With r2SCANh, we obtain for LaGaTe2 (space group P21/m) a calculated least direct gap of 1.70 eV, a calculated band gap with spin-orbit coupling of 1.58 eV, a density of 6.45 g/cm³ and an energy above competing phases of 43 meV/atom.
Calculations on 2H-LiTaS2 with r2SCAN+rVV10 yield a calculated least direct gap of 1.84 eV.
Calculations on orthorhombic PtMo2O8 (space group #58) with HSE06 yield a calculated least direct gap of 3.59 eV, a density of 4.71 g/cm³ and an energy above competing phases of 30 meV/atom.
Calculations on monoclinic AgMgInSe3 (space group #8) with HSE06 yield a calculated least direct gap of 1.25 eV.
Calculations on olivine-type CaYGaO4 with HSE06 yield a calculated least direct gap of 5.13 eV, a density of 4.30 g/cm³ and an energy above competing phases of 33 meV/atom.
Calculations on orthorhombic Sr2BiInS5 (space group #36) with HSE06 yield a calculated least direct gap of 2.73 eV and a calculated band gap with spin-orbit coupling of 2.00 eV.
With HSE06, we obtain for triclinic NbAsO5 (space group #2) a calculated least direct gap of 4.06 eV.
With r2SCAN, we obtain for trigonal GaAl5Sb6 (space group #157) a calculated least direct gap of 1.17 eV.
Calculations on monoclinic Th2SiO6 (space group #15) with HSE06 yield a calculated least direct gap of 6.18 eV and a calculated band gap with spin-orbit coupling of 6.08 eV.
With HSE06, we obtain for orthorhombic PdCl2 (space group #58) a calculated least direct gap of 3.10 eV, a calculated band gap with spin-orbit coupling of 2.71 eV, a density of 3.08 g/cm³ and an energy above competing phases of -247 meV/atom. As measured, PdCl2 (orthorhombic, Pnnm) has a density of 4 g/cm³ (291 K).
With HSE06, we obtain for V4WMo3O22 (space group Cc) a calculated least direct gap of 2.45 eV.
With r2SCAN, we obtain for cubic V2SiO4 (space group #227) a calculated least direct gap of 1.54 eV.
Calculations on orthorhombic RaGeSi5N8 (space group #31) with HSE06 yield a calculated least direct gap of 4.82 eV, a calculated band gap with spin-orbit coupling of 4.64 eV, a density of 4.93 g/cm³ and an energy above competing phases of 20 meV/atom.
Calculations on trigonal MgCrO4 (space group #152) with HSE06 yield a calculated least direct gap of 4.39 eV.
Calculations on cubic SrTiO3 (space group Pm-3m) with HSE06 yield a calculated least direct gap of 3.71 eV. Measurements on it find a smallest direct gap of 3.75 eV (cubic perovskite, Γ-Γ).
Calculations on ZnTe (space group P63mc) with HSE06 yield a calculated least direct gap of 2.32 eV. Experiment gives ZnTe (F-43m) a band gap of 2.39 eV (2 K).
Calculations on InAlSb2 (space group I-42d) with HSE06+D3 yield a calculated least direct gap of 1.60 eV, a calculated band gap with spin-orbit coupling of 1.34 eV, a density of 5.23 g/cm³ and an energy above competing phases of -1 meV/atom.
Calculations on Ga2Ge2O7 (space group P21/c) with HSE06 yield a calculated least direct gap of 4.56 eV.
With HSE06, we obtain for CsCu2NbO4 (space group I4/mcm) a calculated least direct gap of 3.64 eV.
With HSE06, we obtain for Cs6RbSiAs7S15 (space group P1) a calculated least direct gap of 2.56 eV.
Calculations on monoclinic K3TlPt2Te4 (space group #5) with HSE06 yield a calculated least direct gap of 1.85 eV and a calculated band gap with spin-orbit coupling of 1.32 eV.
With HSE06, we obtain for Cs2TeO4 (space group Pnma) a calculated least direct gap of 4.98 eV and a calculated band gap with spin-orbit coupling of 4.99 eV.
With r2SCAN+U, we obtain for triclinic NaMnFeO4 (space group #2) a calculated least direct gap of 1.81 eV.
With HSE06, we obtain for hexagonal KZnF3 (space group #194) a calculated least direct gap of 6.71 eV.
Calculations on trigonal Al3AsSe6 (space group #157) with HSE06 yield a calculated least direct gap of 2.63 eV and a calculated band gap with spin-orbit coupling of 2.47 eV.
Calculations on tetragonal ordered Ge0.5Si0.5 (space group #119) with HSE06 yield a calculated least direct gap of 0.86 eV and a calculated band gap with spin-orbit coupling of 0.79 eV. Experimentally, Ge0.5Si0.5 (alloy, amorphous) has an optical gap of 1.43 eV (film, hydrogenated a-Si,Ge:H, about 50 at.% Ge, magnetron sputtered, Tauc plot).
Calculations on tetragonal AgAlSnS4 (space group #82) with HSE06 yield a calculated least direct gap of 2.92 eV, a density of 3.72 g/cm³ and an energy above competing phases of 25 meV/atom.
With HSE06, we obtain for La3Cu3Sb4 (space group I-43d) a calculated least direct gap of 0.56 eV and a calculated band gap with spin-orbit coupling of 0.41 eV.
With HSE06, we obtain for orthorhombic LaAg2GaSe4 (space group #23) a calculated least direct gap of 1.01 eV, a calculated band gap with spin-orbit coupling of 0.75 eV, a density of 6.20 g/cm³ and an energy above competing phases of 69 meV/atom.
Calculations on Zn3BeS4 (space group P-43m) with HSE06 yield a calculated least direct gap of 4.08 eV.
Calculations on Tl3NbS4 (space group I-43m) with HSE06 yield a calculated least direct gap of 3.13 eV and a calculated band gap with spin-orbit coupling of 2.60 eV. In experiments on it, the optical gap is 2.5 eV (optical transmittance edge).
With HSE06, we obtain for triclinic CuGe12Si16P3 (space group #1) a calculated least direct gap of 0.80 eV and a calculated band gap with spin-orbit coupling of 0.57 eV.